DFT results

When the (100) face of Nb₃Ga₂ in P4/mbm (3.5 Å thick layer) is calculated with DFT (PBEsol), the calculated energy band gap is 0.00 eV. In the lab, In0.5Ga1.5O3 (alloy, monoclinic beta-Ga2O3 type (dominant), C2/m) shows a band gap of 4.55 eV (film). We ran PBEsol+D3(BJ) on ordered In₀.₅Ga₁.₅O₃ in R3 and found that its calculated energy band gap is 1.74 eV. When the (100) face of WCoSi in Pnma (6.0 Å thick layer) is calculated with DFT (PBEsol), the calculated energy band gap is 0.00 eV. When SnSiO4 in C2 is calculated with r2SCAN meta-GGA, the calculated energy band gap is 3.25 eV.